{"formula": "Mg2PbSeS2", "sg": "C2/m", "xc": "GGA-PBEsol", "remark": "doubtful", "mean electron effective mass [m_e]": 0.35}
{"formula": "AlGaTe2", "sg": "Cm", "xc": "PET-OMat-S+D3(BJ) (machine-learned potential)", "lowest optical phonon at the zone centre (negative if imaginary) [cm⁻¹]": 37.91}
{"formula": "CsAlSeS", "sg": "Ama2", "xc": "r²SCAN+D4", "mean electron effective mass [m_e]": 0.37}
{"formula": "Hf4AsGaN2", "sg": "P-6m2", "xc": "r²SCAN+SOC", "formation energy [eV/atom]": -1.3}
{"formula": "ordered GaAs0.25Sb0.75", "sg": "Pmm2", "xc": "r²SCAN", "density [g/cm³]": 5.482, "mean distance to the nearest neighbour [Å]": 2.561, "lattice constant a [Å]": 4.261, "lattice constant b [Å]": 8.524, "lattice constant c [Å]": 5.996, "mean distance from the Ga site to its 4 nearest neighbours [Å]": 2.607}
{"formula": "Ge3SeTe2", "sg": "P3m1", "case": "ε_biax = +1.2% in the (0001) plane", "xc": "GGA-PBEsol", "remark": "without LO-TO splitting", "highest zone-center phonon frequency [cm-1]": 178}
{"formula": "LiCuGa2S4", "sg": "I-4", "xc": "GGA-PBEsol", "volume [Å³/atom]": 19}
{"formula": "Pb6CdSe7", "sg": "I4/mmm", "case": "ε_biax = +0.5% in the (110) plane", "xc": "GW (G0W0 from r²SCAN)", "remark": "doubtful: the step to a band edge, which was taken from another method's bands, may not hold here", "calculated band gap [eV]": 0.9}
{"formula": "MgAlGaSnAs4", "sg": "I-4", "case": "pressure: 3 GPa", "xc": "r²SCAN+D3(BJ)", "calculated smallest direct gap [eV]": 1.495}
{"formula": "TaGaSeCl4", "sg": "C2", "case": "ε = -3% along [100], all other strain components zero", "xc": "r²SCAN+rVV10", "mean distance to the nearest neighbour [Å]": 2.415, "shortest distance from Cl to its first shell of neighbours [Å]": 2.350, "longest distance from Cl to its first shell of neighbours [Å]": 2.355}
{"formula": "BaIn2O4", "sg": "Fd-3m", "case": "pressure: 3 GPa", "xc": "GGA-PBEsol", "calculated smallest direct gap [eV]": 1.987, "expt.": "BaIn2O4 (monoclinic, P21/c) at ambient pressure: band gap = 2.8 eV (powder, diffuse reflectance)"}
{"formula": "KNaC2N2", "sg": "Pmc21", "xc": "MACE-MPA-0 (machine-learned potential)", "remark": "doubtful: it relaxed to a cell whose proportions differ from the given one's by over 8%", "formation energy [eV/atom]": -0.2}
{"formula": "La3AlO", "sg": "Pm-3m", "xc": "r²SCAN", "lattice constant a [Å]": 5.039, "density [g/cm³]": 5.968, "mean distance to the nearest neighbour [Å]": 2.728, "shortest distance from Al to its first shell of neighbours [Å]": 3.563, "longest distance from Al to its first shell of neighbours [Å]": 3.563, "expt.": "a = 5.032 Å (X-ray powder diffraction)"}
{"formula": "Al7As4Sb3", "sg": "R3m", "xc": "GAM", "volume [Å³/atom]": 27}
{"formula": "TlCu2InCl6", "sg": "R-3", "case": "pressure: 2 GPa", "xc": "HSE06", "volume [Å³/atom]": 26}
{"formula": "Ti2MoRu", "sg": "P4/mmm", "xc": "GGA-PBEsol", "lowest optical phonon at the zone centre (negative if imaginary) [cm⁻¹]": 146.4}
{"formula": "Cd2HgSe3", "sg": "P-4m2", "xc": "r²SCAN", "lowest optical phonon at the zone centre (negative if imaginary) [cm⁻¹]": 20.47, "mean lattice thermal conductivity at 300 K [W/(m K)]": 1.056, "lattice thermal conductivity across the c axis at 300 K [W/(m K)]": 1.244, "lattice thermal conductivity along the c axis at 300 K [W/(m K)]": 0.679, "mean lattice thermal conductivity at 300 K with a single isotope of each element [W/(m K)]": 1.061}
{"formula": "Mo3Ni", "sg": "Pm-3n", "xc": "HSE06", "calculated band gap [eV]": 0.0}
{"formula": "KAlH2", "sg": "Cmcm", "xc": "GW (G0W0 from HSE06)", "calculated smallest direct gap [eV]": 2.665}
{"formula": "In2Ni2Te", "sg": "P-6m2", "xc": "HSE06", "calculated band gap [eV]": 0.0}
{"formula": "MgNiP", "sg": "I4/mmm", "xc": "WC", "calculated band gap [eV]": 0.0}
{"formula": "TaP2", "sg": "P-1", "xc": "r²SCAN", "volume [Å³/atom]": 16}
{"formula": "In2ScGaN4", "sg": "R3m", "xc": "HSE06", "calculated smallest direct gap [eV]": 2.430}
{"formula": "HP-Bi2O3", "sg": "P31c", "case": "ε_biax = +0.8% in the (10-10) plane", "xc": "r²SCANh+SOC", "calculated smallest direct gap [eV]": 2.705, "energy relative to the unstrained cell [meV/atom]": 0.592, "mean in-plane stress, positive in tension [GPa]": 0.719, "expt.": "unstrained Bi2O3 (β, tetragonal, P-421c): band gap = 2.58 eV"}